First-principles data

rVV10 gives monoclinic PbRuO$_3$ [P2$_1$/m, #11] a bulk elastic modulus of 98 GPa. When PbRuO3 (orthorhombic perovskite Pbnm, Pnma) is measured, the bulk modulus is 189.8 GPa (powder, 300 K, synchrotron XRD in diamond anvil cell).
DFT (PBEsol) gives the (11-20) surface of CrTiSiN [R3m] (4.3 Å film) a magnetic moment per atom of 0.09 μ_B/atom.
r²SCAN+rVV10 predicts that an isolated sheet of rhombohedral SrGe$_2$As$_2$ [R-3m, #166] (1 ML) has an E$_{vac}$ − E$_{CBM}$ of 3.69 eV.
DFT (PBEsol) predicts that a neutral hydrogen interstitial in monoclinic Cs$_2$PaF$_7$ [C2/c, #15] (40 atoms per supercell) (remark: doubtful: differences from other cells or methods may come from unequal k-meshes, smearings or other settings) has a largest on-site spin moment of 0.647 μB.
PET-OMat-S (machine-learned potential) predicts that a tin-on-indium substitution (11-fold site) in tetragonal CaPdIn$_5$ [P4/mmm, #123] (1 in every 20 substituted) has a substitutional energy of 0.04 eV.
HSE12s gives the (100) surface of Zr2Co2Al [Immm] (6.0 Å film) (remark: doubtful: it includes the strain energy of another functional's geometry) a specific surface energy of 2.01 J/m².
PBEsol+SOC predicts that the (110) surface of Sc3Co2Pd [P4/mmm] (4.4 Å film) has a magnetic moment per atom of 0.00 μ_B/atom.
DFT (PBEsol) predicts that Nb substituting for Si in In2Si2O7 [Fd-3m] (1 in 8) has a substitutional energy of 1.60 eV.
PBEsol+D3(BJ) predicts that rhombohedral MgZn$_4$S$_4$Te [R3m, #160] has a volume of 21.4 Å³/atom.
r²SCAN+D3(BJ) gives a neutral lithium interstitial in trigonal Hf$_2$ZrNb$_2$S$_{10}$ [P3m1, #156] (45-atom supercell, referenced to the pure elements) a formation enthalpy of -2.01 eV.
hybrid DFT (HSE06) gives tetragonal BaLaSb [I4/mmm, #139] a DOS within ~0.4 eV of E$_F$ of 0.889 states/eV per atom.
MS0 predicts that a (1 0 1) slab of tetragonal ordered Rb$_2$S$_{0.5}$Se$_{0.5}$ [P4/mmm, #123] (9.0 Å thick layer) has an E$_{vac}$ − E$_{CBM}$ of 0.85 eV.